vdW-DF-C09 run on Ir1 Y3 (Cmcm, #63), lattice fixed to that of Y3Ni finished: theoretical band gap = 0.00 eV; vs experiment: unstrained Ir1 Y3 (Pnma): band gap = 0 eV (metallic, no gap)
HSE run on Co3 Cu1 W2 (R-3m, #166) finished: theoretical band gap = 0.00 eV
HSE run on Cs1 Po1 (Pbam, #55) finished: theoretical band gap = 1.34 eV
HSE run on Ge5SnS5Se (P3m1), at 6 GPa finished: theoretical band gap = 0.00 eV
GGA-PBEsol run on O3 Pb1 Si1 (Amm2, #38) finished: theoretical band gap = 1.34 eV
GGA-PBEsol run on Co3 Mo3 Ru2 (Pmm2, #25) finished: theoretical band gap = 0.00 eV
r²SCAN run on Eu3 Hg1 S1 Te3 (R3m, #160), +2% isotropic strain within the (11-20) plane finished: theoretical band gap = 0.00 eV
r²SCAN run on Pt2Ni (P-3m1) finished: theoretical band gap = 0.00 eV